SiC (R3m), sheet, 2 layers by r2SCAN+rVV10 -> calculated direct gap E$_g$,dir 2.447 eV; vs experiment: bulk SiC (cubic, F-43m): smallest direct gap 6.0 eV (300 K)
Sc4AgCu2Ga (R-3m), (10-10) surface, 6.7 Å film by r²SCAN -> average nearest-neighbor distance 2.716 Å, film thickness (nucleus to nucleus) 5.476 Å, minimum nearest-neighbour distance 2.561 Å
Hf1 In1 Pd1 (P31m), Pb on the In site, substituted fraction x = 1/9 by OFR2 (remark: doubtful: it includes the strain energy of another functional's geometry) -> energy of substitution 0.7 eV
Bi1 F6 Rb3 (R3), neutral missing Rb atom (site 1 of 3), calculated in a cell of 30 atoms by r²SCAN -> total magnetic moment per cell 1 Bohr magnetons, maximum local spin moment 0.182 Bohr magnetons
TaSnSe2 (P-6m2), (11-20) surface, 10.2 Å film by r2SCAN-L (remark: doubtful) -> DOS within ~0.2 eV of E$_F$ 0.421 states/eV per atom
Hf2 Nb1 O8 Ti1 (Cmmm), neutral interstitial Li atom, pure-element reservoirs, 24-atom supercell by SevenNet-l3i5+D3(BJ) (machine-learned potential) (remark: doubtful) -> formation energy E$_f$ -0.7 eV
Ag1 Cu1 Sn1 Te3 (P2$_1$/m) by PET-OMat-S (machine-learned potential) -> formation energy per atom -0.1 eV atom⁻¹
WC-type tantalum nitride, Al on the Ta site, substituted fraction x = 1/18 by HSE06 -> energy of substitution 3.3 eV
Nb2Au, (100) film, about 8 Å thick, with Zr for the outermost Nb by HSE06 -> calculated bandgap 0.0 eV
Cu1 Ni1 Sn2 (Pmma), Li on the Ni site, substituted fraction x = 1/8 by LDA (remark: doubtful: it includes the strain energy of another functional's geometry) -> energy of substitution -0.1 eV
Mg3CdSe4 (P-43m) by GGA-PBEsol -> electron effective mass m* 0.16 m_e
Cu1 Sc3 Si2 Zn3 (P31m), Ga on the Si site, substituted fraction x = 1/6 by r²SCAN -> DOS within ~0.4 eV of E$_F$ 0.296 states/eV per atom
Al4 Ga4 Mg5 (P$\bar{1}$), neutral missing Ga atom, pure-element reservoirs, 26-atom supercell by optB88-vdW (remark: doubtful: it includes the strain energy of another functional's geometry) -> formation energy E$_f$ 0.8 eV
Au2 Si2 Sm1 (I4/mmm) by GGA-PBEsol -> length of lattice vector a 4.283 Å, c 10.13 Å; vs experiment: a = 4.26, c = 10.17 Å (ThCr2Si2 type, X-ray powder diffraction)
Au2 Ca1 Mg2 (P4/mmm), neutral Ca antisite on the Au site, pure-element reservoirs, 30-atom supercell by PET-OMat-S (machine-learned potential) -> formation energy E$_f$ 1.9 eV
ordered BiTa$_{0.5}$Nb$_{0.5}$O$_4$ (P2) by mBJ -> median photon energy hν for optical transitions 7.283 eV
UAsSb (P4/nmm), neutral U vacancy, 24-atom cell by GGA-PBEsol (remark: doubtful) -> total magnetic moment per cell 3.091 Bohr magnetons
Co1 Cr1 Mg1 S4 (Imma) by HSE06 -> calculated widest DOS gap near the Fermi level E$_F$ 1.860 eV, calculated E$_{gap}$ (HOMO-LUMO) 1.860 eV, maximum local spin moment 2.938 Bohr magnetons
Y3Cu4Si2 (C2/m), (110) surface, 7.6 Å film by r2SCAN+SOC -> workfunction 3.9 eV
B2 PdIn, Bi on the Pd site, substituted fraction x = 1/16 by HSE06 -> DOS within ~0.4 eV of E$_F$ 0.273 states/eV per atom
Al6 Au2 Ba2 Si3 (I4mm), Hg on the Al site (next to 1 Al and 4 Au), substituted fraction x = 1/12 by GGA-PBEsol -> DOS within ~0.4 eV of E$_F$ 0.339 states/eV per atom
La2Rh3Zn (P63/mmc) by PET-OMat-S (machine-learned potential) -> V/N 19 Å3/atom
chalcopyrite cadmium tin phosphide (I$\bar{4}$2d), Ni on the Sn site, substituted fraction x = 1/8 by AK13 -> calculated widest DOS gap near the Fermi level E$_F$ 0.939 eV, calculated E$_{gap}$ (HOMO-LUMO) 0.000 eV; vs experiment: undoped CdSnP2 (chalcopyrite, I-42d): band gap 1.17 eV (298 K, direct)
Mn1 Zn1 (Pm$\bar{3}$m) by GGA-PBEsol -> length of lattice vector a 2.942 Å, crystal density 7.849 g/cm^3, average nearest-neighbor distance 2.548 Å, average distance between Zn and its 8 nearest neighbours 2.548 Å; vs experiment: a = 3.07 Å (diffraction)